First-principles data

MgAl2As2 [R-3m, #166]; r2SCAN; G 41 GPa; elastic modulus 103 GPa
tungsten dichloride (WCl2) [Cmce, #64]; r2SCAN; G 7 GPa; elastic modulus 16 GPa
(100) melilite-type Nd2Be2GeO7 surface; r2SCAN; surface energy γ 1.3 J/m2
(010) Co2Ni5 surface [C2/c, #15]; r2SCAN; surface energy γ 2.3 J/m2
terbium manganite (TbMnO3) [P6_3cm, #185], (10-10) slab; r2SCAN; surface energy γ 1.0 J/m2
Ga2Si2O7 [P21/c]; r2SCAN+rVV10; electron density-of-states effective mass 0.40 m_0; hole density-of-states effective mass 16.26 m_0; smallest splitting between the lowest and next conduction bands near the conduction band minimum 1.84 eV; electron effective mass in the lightest direction 0.39 m_0; heaviest principal electron mass 0.44 m_0; absolute CBM offset between spin channels 0.00 eV
(10-16) Sc4SbS3 surface [P6_3/mmc, #194]; r2SCAN+rVV10; surface energy γ 1.1 J/m2
CsBSe3 [P2_1/c, #14]; r2SCAN; bulk modulus B 15 GPa
gallium(III) antimonide-I; HSEsol; formation enthalpy -0.2 eV per atom [experiment: formation enthalpy = -41.9 kJ/mol]
Ba2Sr6Ag [Fm-3m, #225]; r2SCAN+rVV10; formation enthalpy 0.0 eV per atom
MgPt15Si24 [P3m1, #156]; r2SCAN; formation enthalpy -0.5 eV per atom
ZrP2O6F2 [P-3m1, #164]; r2SCAN+D4; G 29 GPa; elastic modulus 70 GPa